With DFT-PBE, we obtain for CeAgZnAs2 (P3m1, trigonal) a max. atomic spin moment ms of 0.896 Bohr magnetons. With DFT-PBEsol, we obtain for N substituting for O (site 2 of 3) in WO3 (P21/c) (8.33% N) (remark: doubtful) a max. atomic spin moment ms of 0.254 Bohr magnetons. With rVV10, we obtain for AuH4CoO4 (P-1, triclinic) a max. atomic spin moment ms of 1.415 Bohr magnetons. Calculations on a sheet of chromium sulfur bromide (CrSBr) (Pmmn, orthorhombic) (2-layer-thick film) with rev-vdW-DF2 yield a max. atomic spin moment ms of 2.888 Bohr magnetons. Calculations on a neutral aluminum monovacancy (V_Al) in aluminium nitride (AlN) (periodic cell with 36 atoms) with r2SCAN+D3(BJ) yield a max. atomic spin moment ms of 0.461 Bohr magnetons. With DFT-r2SCAN, we obtain for a nitrogen-on-oxygen substitution (N_O) (next to 2 Ca and 2 Zn) in CaZn3O4 (Amm2, orthorhombic) (25% N doping) (remark: doubtful) a max. atomic spin moment ms of 0.589 Bohr magnetons. Calculations on CuCrS2 (R3m) with DFT-r2SCAN yield a max. atomic spin moment ms of 2.759 Bohr magnetons. As measured, CuCrS2 (R3m) has an ordered moment of 2.37 μB (for Cr, by neutron diffraction). With DFT (LDA), we obtain for Zn substituting for B (site 3 of 3) in AlBN$_2$ (#8) (11.1% Zn substitution) a max. atomic spin moment ms of 0.216 Bohr magnetons.